Calculated properties

In experiments on Si0.5Ge0.5 (diamond-type random alloy, Fd-3m), the highest zone-centre phonon is 490 cm⁻¹ (film, 300 K, Raman scattering). Calculations on wurtzite SiGe [P63mc] (+2.4% uniaxial strain along [11-20], other dimensions held) with PBEsol (remark: without LO-TO splitting) yield a top zone-centre optical mode of 400 cm⁻¹.